## Ag2InGaSeTe3 (P1)
DFT-HSE06 results
volume: 31.0 Å³ per atom

## β-ErH₂ (Fm3̄m, No. 225), +1% biaxial strain in the (110) plane
LDA+U results
volume: 11.2 Å³ per atom
experimental value: unstrained ErH2 (Fm-3m): volume = 11.20 Å³/atom (diffraction)